Simulation summary

| crystal | space group | system | measured | method | calculated largest energy gap near the Fermi level [eV] | calculated HOMO-LUMO energy gap ΔEHL [eV] |
|---|---|---|---|---|---|---|
| ISSb | C2/m | neutral He_i center, 36-site supercell | undoped ISSb (paraelectric orthorhombic Pnma): band gap 1.89 eV (single crystal, 300 K, optical absorption spectroscopy) | DD-r²SCANH | 2.173 | 2.173 |